Calculated properties

Compound & Space group & System & Method & Calculated E$_g$ (direct) [eV] & observed \\
\hline
hafnium zirconium oxide (HfZrO$_4$) & P2$_1$/m, No. 11 & (010) surface, 5.4 Å film & HSE06 & 4.614 & - \\
gallium telluride (GaTe) & R3m, No. 160 & 2D sheet, 2 layers & HSE06@PBE & 1.901 & GaTe (P63/mmc): smallest direct gap = 1.45 eV (film, optical transmission) \\